{"formula": "B2 CoGa", "sg": "Pm-3m", "xc": "DFT-LDA", "mean atomic volume [Å^3/atom]": 11, "experimental value": "volume 11.98 Å³/atom (diffraction)"}
{"formula": "ε-Bi2O3", "case": "-0.5% biaxial strain in the (100) plane", "xc": "CHGNet 0.3.0 (machine-learned potential)", "remark": "doubtful: it relaxed to a cell whose proportions differ from the given one's by over 8%", "mean atomic volume [Å^3/atom]": 17, "experimental value": "unstrained Bi2O3 (Pccn): volume 17.62 Å³/atom (293 K, diffraction)"}
{"formula": "ordered CdSe0.25Te0.75", "sg": "I-42m, No. 121", "xc": "Stillinger-Weber (force field)", "mean atomic volume [Å^3/atom]": 32}
{"formula": "AlAsO4", "sg": "P3121", "xc": "MACE-MPA-0 (machine-learned potential)", "mean atomic volume [Å^3/atom]": 15, "experimental value": "volume 13.66 Å³/atom (diffraction)"}
{"formula": "Ag5F13Ti2", "sg": "C2/m, No. 12", "case": "+1.5% biaxial strain in the (001) plane", "xc": "GGA-PBEsol", "mean atomic volume [Å^3/atom]": 14}
{"formula": "AlBiFe2O6", "sg": "R3, No. 146", "xc": "PET-OMat-S (machine-learned potential)", "mean atomic volume [Å^3/atom]": 11}
{"formula": "SbSn", "sg": "P6/mmm, No. 191", "xc": "r²SCAN", "mean atomic volume [Å^3/atom]": 28, "experimental value": "SbSn (Fm-3m): volume 28.79 Å³/atom (diffraction)"}
{"formula": "CoAl", "sg": "C2/m", "xc": "PET-OMat-S (machine-learned potential)", "mean atomic volume [Å^3/atom]": 12}